Simulation summary

Within SevenNet-0 (machine-learned potential), perovskite MgCNi3 (ε_biax = -1.6% in the (001) plane) is found to have a mean atomic volume of 10.9 Å3/atom.
Within DFT (r2SCAN), Ta3W3C2N (space group P3, trigonal) is found to have a mean atomic volume of 13.0 Å3/atom.
Within SevenNet-l3i5 (machine-learned potential), HfZrW2O8 (space group C222, orthorhombic) (remark: doubtful: it relaxed to a cell whose proportions differ from the given one's by over 8%) is found to have a mean atomic volume of 14.3 Å3/atom.
LiBO2 (space group P2_1/c, monoclinic) was studied in DFT-PBEsol, where its mean atomic volume equals 9.3 Å3/atom. As measured, it has a volume of 9.26 Å³/atom (diffraction).
CrMoN2 (space group P6_3/mmc, hexagonal) (ε_biax = +2.4% in the (0001) plane) was studied in CHGNet 0.3.0 (machine-learned potential), where its mean atomic volume equals 9.3 Å3/atom.
W3Ge2Si4 (space group Cm, monoclinic) (ε_biax = +2.25% in the (100) plane) was studied in DFT (LDA), where its mean atomic volume equals 14.1 Å3/atom.
PbIn9 (space group C2, monoclinic) was studied in DFT-PBEsol, where its mean atomic volume equals 26.2 Å3/atom.
Within PET-MAD-S 1.6+D3(BJ) (machine-learned potential), tetragonal gamma-LiAlO2 (ε_biax = +1.6% in the (001) plane) is found to have a mean atomic volume of 10.4 Å3/atom. As measured, unstrained LiAlO2 (P41212) has a volume of 10.52 Å³/atom (diffraction).
Within CHGNet 0.3.0 (machine-learned potential), CsCl-type TlBr is found to have a mean atomic volume of 33.1 Å3/atom. Experimentally, TlBr (Pm-3m) has a volume of 31.52 Å³/atom (diffraction).
Within MACE-MPA-0 (machine-learned potential), HfNbO4 (space group I-4m2, tetragonal) is found to have a mean atomic volume of 13.8 Å3/atom.
Ba4HfSnO8 (space group C2/m, monoclinic) was studied in DFT (LDA), where its mean atomic volume equals 16.0 Å3/atom.
Ga3AlSb2As2 (space group Pmm2, orthorhombic) (ε_biax = +3% in the (100) plane) was studied in DFT-PBEsol, where its mean atomic volume equals 26.9 Å3/atom.
Within CHGNet 0.3.0 (machine-learned potential), ScTaO4 (space group Cmc2_1, orthorhombic) is found to have a mean atomic volume of 13.0 Å3/atom.
PtCoGeSi (space group Pmc2_1, orthorhombic) was studied in SevenNet-l3i5 (machine-learned potential), where its mean atomic volume equals 14.4 Å3/atom.
Within DFT-PBE, Zr6Mn7Ga8Ge8 (space group I4/mmm, tetragonal) is found to have a mean atomic volume of 16.1 Å3/atom.
Ga5P2As3 (space group R3m, rhombohedral) was studied in DFT-PBEsol, where its mean atomic volume equals 21.6 Å3/atom.